## Ca4CI4 (I4/mmm), at 1.5 GPa
GGA-PBE results
atomic volume: 28.9 Å3/atom

## ordered InAs₀.₅Sb₀.₅ (#115)
GGA-PBE results
atomic volume: 33.3 Å3/atom

## AlAs₃BGa (#156), -0.8% biaxial strain in the (0001) plane
DFT-LDA results
atomic volume: 19.1 Å3/atom

## willemite-II Si3N4 (I-43d), +1% uniaxial strain along [111]
PET-OMAD-S (machine-learned potential) results
atomic volume: 9.7 Å3/atom
experiment: unstrained Si3N4 (P63/m): volume 10.42 Å³/atom (diffraction)

## CSi₆ (#160)
GGA-PBE results
atomic volume: 17.5 Å3/atom

## NaO₆YZr₂ (#123), at 4 GPa
GGA-PBEsol results
atomic volume: 13.1 Å3/atom

## Ga₂Nb₃Zr₃ (#25)
PET-MAD-S 1.6 (machine-learned potential) results
atomic volume: 19.0 Å3/atom

## Co₂Fe₃ (#12), +2% biaxial strain in the (010) plane
GGA-PBE results
atomic volume: 11.7 Å3/atom

## WSiGe (P3212), -0.75% uniaxial strain along [0001]
r²SCAN+D3(BJ)-ATM results
atomic volume: 14.0 Å3/atom

## CoNiSi2 (Pmn21), -1.5% biaxial strain in the (100) plane
GGA-PBEsol results
atomic volume: 11.6 Å3/atom

## InAlP2 (P-4m2)
DFT-LDA results
atomic volume: 22.2 Å3/atom

## HfO₆PbSr₂ (#123), at 6 GPa
PET-OMAD-S (machine-learned potential) results
atomic volume: 13.9 Å3/atom

## W4Mo (R-3m), +2% biaxial strain in the (0001) plane
EAM (force field) results
atomic volume: 16.3 Å3/atom

## InO₃Sc (#194)
PET-MAD-S 1.6 (machine-learned potential) results
atomic volume: 12.8 Å3/atom

## Ca₂FeLaO₆ (#148)
PET-OMat-S (machine-learned potential) results
atomic volume: 13.7 Å3/atom

## ordered Ga₀.₈Al₀.₂As (#44), +2.25% uniaxial strain along [010]
GGA-PBEsol results
atomic volume: 23.3 Å3/atom

## HfSeSi (#129), -2% biaxial strain in the (001) plane
PET-OMat-S (machine-learned potential) results
remark: doubtful: it relaxed to a cell whose proportions differ from the given one's by over 8%
atomic volume: 20.0 Å3/atom
experiment: unstrained HfSeSi (P4/nmm): volume 18.27 Å³/atom (diffraction)

## Cl₄CuSb (#12)
PET-OMAD-S+D3(BJ) (machine-learned potential) results
atomic volume: 22.6 Å3/atom

## β-Co
GGA-PBE results
atomic volume: 11.0 Å3/atom
experiment: volume 11.13 Å³/atom (291 K, diffraction)

## GeO₆Si₂ (#5), +1.6% biaxial strain in the (001) plane
r²SCAN results
atomic volume: 13.3 Å3/atom

## MnS (#119)
r²SCAN results
atomic volume: 21.3 Å3/atom
experiment: MnS (F-43m): volume 21.95 Å³/atom (diffraction)

## Sr2PtTeO6 (I4/m), +1.5% biaxial strain in the (100) plane
GGA-PBE results
atomic volume: 14.1 Å3/atom

## In4Se3S (P3m1), -2% biaxial strain in the (0001) plane
SevenNet-0+D3(BJ) (machine-learned potential) results
atomic volume: 28.1 Å3/atom

## fcc Sn, +1.2% uniaxial strain along [111]
PET-MAD-S 1.6 (machine-learned potential) results
atomic volume: 27.3 Å3/atom
experiment: unstrained Sn (I41/amd): volume 27.05 Å³/atom (diffraction)